Within r2SCAN meta-GGA, ScAlO3 (R3c) is found to have a mh* (harmonic average over directions) of 1.129 m0.
In the lab, PbFCl (P4/nmm) shows an optical gap of 4.59 eV (single crystal, transmission edge). Within DFT (PBEsol), matlockite (PbFCl) (P4/nmm, tetragonal) is found to have a theoretical VBM–CBM gap of 3.28 eV.
Within r2SCAN meta-GGA, Sn2SbNbO6 (Pmm2, orthorhombic) is found to have a near-Fermi-level density of states (DOS, window half-width ≈ 0.2 eV) of 0.234 states/eV per atom.
Within r2SCAN+D3(BJ), TiMoS4 (P-6m2, hexagonal) (strained +2.25% in shear between [11-20] and [1-100]) is found to have an E_strain of 1.880 meV per atom and a shear stress τ of 1.486 GPa.
Measurements on unstrained BiFeO3 (R3c) find a volume of 12.48 Å³/atom (diffraction). rhombohedral BiFeO3 (R3c) (-4.5% biaxial strain in the (0001) plane) was studied in PET-OMat-S (machine-learned potential) (remark: not the ground state), where its mean atomic volume equals 12.3 Å3/atom.
Within r2SCAN meta-GGA, AuAgAl (R3m, rhombohedral) (remark: doubtful) is found to have a ⟨vF⟩ of 10.10 10⁵ m/s.
Within rSCAN, Pb5GeS4Se2 (C2/m, monoclinic) (remark: doubtful: it includes the strain energy of another functional's geometry) is found to have an enthalpy of formation of -0.55 eV atom⁻¹.
rock-salt silver fluoride was studied in DFT-LDA (remark: doubtful), where its near-Fermi-level density of states (DOS, window half-width ≈ 0.2 eV) equals 0.255 states/eV per atom.
Y2GaScAs4 (P3m1) (at 3 GPa) was studied in B3PW91 (remark: doubtful: the step to a band edge, which was taken from another method's bands, may not hold here), where its theoretical VBM–CBM gap equals 0.79 eV.
ordered AlSe0.5S0.5 (P3m1, trigonal) (P3m1-ordered, unlike-pair fraction 33%) was studied in DFT-LDA (remark: doubtful: it includes the strain energy of another functional's geometry), where its E_rel (reference: P-6m2 ordering, 33% unlike pairs) equals 0.168 meV per atom.
Within DFT (PBE), hafnium carbide (P3m1, trigonal) is found to have a theoretical minimum vertical band gap of 0.714 eV.
A sheet of WTiSe3Te (strained -0.75% along both in-plane axes) was studied in DFT (PBEsol) (remark: doubtful), where its WF equals 5.47 eV.
high tridymite (silica) (under uniaxial strain of -3% in the [1-100] direction, other dimensions fixed) was studied in MACE-MPA-0 (machine-learned potential), where its E_strain equals 11.06 meV per atom and its uniaxial stress (tension positive) equals -6.892 GPa.
Within GW (G₀W₀@PBE), half-Heusler ScPtSb (F-43m, cubic) is found to have a theoretical VBM–CBM gap of 0.73 eV.
Within DFT (PBEsol), Cr2FeRuN (P4/mmm, tetragonal) (+2% (110) biaxial strain) is found to have a mean atomic volume of 10.7 Å3/atom.
Within Stillinger-Weber (force field), ordered ZnS0.5Se0.5 (P-4m2, tetragonal) is found to have an energy difference ΔE with respect to the Pmn21 phase of -0.060 meV per atom.
Li3SeS2 (P4/mmm, tetragonal) (P = 20 GPa) was studied in DFT (PBEsol), where its mean atomic volume equals 12.2 Å3/atom.
In experiments on CuCl (F-43m), the volume is 19.90 Å³/atom (diffraction). Within DFT (PBEsol), zinc-blende copper(I) chloride (initial structure: R3m) is found to have a mean atomic volume of 18.6 Å3/atom.
ordered In1.5Al0.5O3 (Cm, monoclinic) (P = 4 GPa) was studied in RPBE, where its mean atomic volume equals 13.2 Å3/atom.
Within SCAN, HfNbCN (R3m, rhombohedral) (remark: doubtful: it includes the strain energy of another functional's geometry) is found to have an enthalpy of formation of -1.23 eV atom⁻¹.
CoCuAl (F-43m, cubic) was studied in LAK, where its near-Fermi-level density of states (DOS, window half-width ≈ 0.2 eV) equals 0.902 states/eV per atom, its ⟨vF⟩ equals 3.808 10⁵ m/s, its DOS spin polarization near EF equals -58.76 % and its max. atomic spin moment ms equals 1.884 μ_B.
Within PBE+U, Eu2Fe15Ga2B3 (R-3m, rhombohedral) is found to have a max. atomic spin moment ms of 6.730 μ_B.
Within PET-OMat-S (machine-learned potential), Sr2AlVO6 (P4/mmm, tetragonal) is found to have a K0 of 160 GPa.
Within DFT (PBE), LaCoAl2 (Cmmm, orthorhombic) is found to have a cell parameter a of 4.269 Å, a unit-cell parameter b of 18.03 Å, a unit-cell edge length c of 4.230 Å, a volumetric mass density of 5.136 g cm⁻³, a mean nearest-neighbour (NN) spacing of 2.653 Å and a distance from aluminum to the closest atom in its first coordination shell of 2.458 Å.
LiBaP (P-62m, hexagonal) was studied in DFT (PBEsol), where its mh* (harmonic average over directions) equals 0.295 m0, its G_Hill equals 16.60 GPa, its Hill-averaged Young's modulus equals 43.77 GPa, its elastic stiffness constant C11 equals 49.14 GPa and its elastic stiffness constant C12 equals 33.47 GPa.
InAl3AsP3 (Cm, monoclinic) was studied in PET-OMat-S (machine-learned potential), where its enthalpy of formation equals -0.49 eV atom⁻¹.
GeSi2 (P-3m1, trigonal) (-1% (0001) biaxial strain) was studied in r2SCAN meta-GGA, where its mh* (harmonic average over directions) equals 0.182 m0, its E_strain equals 2.879 meV per atom and its mean in-plane normal stress in the tension-positive convention equals -2.239 GPa.
Within DFT (PBE), SnGe2N4 (R3m) (+1.6% biaxial strain in the (0001) plane) is found to have a cell parameter a of 6.165 Å, a unit-cell edge length c of 14.95 Å, a volumetric mass density of 6.481 g cm⁻³, a mean nearest-neighbour (NN) spacing of 2.021 Å, a distance from nitrogen to the closest atom in its first coordination shell of 1.975 Å and a maximum first-shell N–neighbour separation r_max of 2.171 Å.
Within HSE06 hybrid DFT, calcium carbonate (R3m, rhombohedral) is found to have a theoretical minimum vertical band gap of 6.412 eV.
TaNb3As2P2 (Cm, monoclinic) (-2.4% [010] uniaxial strain) was studied in DFT (PBE), where its maximum first-shell As–neighbour separation r_max equals 2.651 Å and its average strain perpendicular to the loading direction equals 0.830 %.
Within DFT-LDA, Al4Sb3Bi (Pmm2, orthorhombic) is found to have an effective mass of electrons of 0.32 m0.
TaNbSe5 (Pm, monoclinic) was studied in r2SCAN meta-GGA, where its mean distance between the Se site and its first-shell neighbors equals 2.533 Å.